orthorhombic ordered Mg0.5Zn0.5S0.75Se0.25 (Cmm2, #35)
functional: PBEsol
formation energy: -1.05 eV per atom

orthorhombic Pt-Fe-Ni compound PtFeNi4 (Pmmm, #47)
functional: PBEsol
formation energy: -0.07 eV per atom

orthorhombic calcium lanthanum telluride Ca3LaTe4 (Cmmm, #65)
functional: vdW-DF2
remark: doubtful: it includes the strain energy of another functional's geometry
formation energy: -1.68 eV per atom

NiSn8 (P-62m)
functional: AM05
formation energy: -0.06 eV per atom

CuNi2AuIn2 (Cmmm)
functional: LDA
remark: doubtful: it includes the strain energy of another functional's geometry
formation energy: -0.02 eV per atom

Cd4SnSe2Te3 (R3m)
functional: BEEF-vdW
remark: doubtful: it includes the strain energy of another functional's geometry
formation energy: -0.35 eV per atom

PtSe2 (P21/c)
functional: SCAN
remark: doubtful: it includes the strain energy of another functional's geometry
formation energy: -0.36 eV per atom

rhombohedral calcium nickel arsenide Ca2Ni3As (R-3m, #166)
functional: TM
remark: doubtful: it includes the strain energy of another functional's geometry
formation energy: -0.36 eV per atom

trigonal ordered Hf0.8Ti0.2S0.2Se1.8 (P3m1, #156)
functional: r2SCAN+rVV10
formation energy: -1.51 eV per atom

tetragonal Cr4BC (I422, #97)
functional: PBEsol
formation energy: -0.23 eV per atom

cubic Mo-Fe compound Mo3Fe (Pm-3n, #223)
functional: HSE06
formation energy: 0.15 eV per atom

Ga2Al2AsSb3 (Fmm2)
functional: BLYP
formation energy: -0.38 eV per atom

orthorhombic radium strontium rhodium oxide RaSr2RhO5 (Immm, #71)
functional: PBEsol
formation energy: -2.23 eV per atom

tetragonal molybdenum niobium cobalt silicide MoNbCo2Si4 (P-4m2, #115)
functional: SevenNet-0 (machine-learned potential)
formation energy: -0.39 eV per atom

MoPtTi (Cmmm)
functional: HSE06
formation energy: -0.48 eV per atom

cubic strontium tungsten fluoride SrWF6 (Fm-3m, #225), initial structure: I4/m
functional: BEEF-vdW
formation energy: -2.97 eV per atom

SrMnSeO6 (P312)
functional: r2SCAN
formation energy: -1.83 eV per atom

Rb2NaAuH6 (I4/mmm)
functional: PBEsol
formation energy: -0.16 eV per atom

MgSnSe2 (P-6m2)
functional: PBEsol
formation energy: -0.68 eV per atom

orthorhombic Ba-Ir-Cu-Zn compound Ba2IrCuZn4 (Amm2, #38)
functional: SOGGA
remark: doubtful: it includes the strain energy of another functional's geometry
formation energy: -0.15 eV per atom

tetragonal Ba-Pd-Au-Bi compound Ba2Pd4AuBi3 (P-4m2, #115)
functional: SevenNet-l3i5 (machine-learned potential)
formation energy: -0.61 eV per atom

L10 PtFe (P4/mmm)
functional: PBEsol
remark: not the ground state
formation energy: -0.18 eV per atom
measured: formation enthalpy = -45.9 kJ/mol (give or take 0.02)

tetragonal CsHBr2 (I4/mcm, #140)
functional: PBEsol
formation energy: -1.20 eV per atom

monoclinic Cr-Pd-Au compound CrPdAu6 (C2/m, #12)
functional: PBEsol
formation energy: 0.00 eV per atom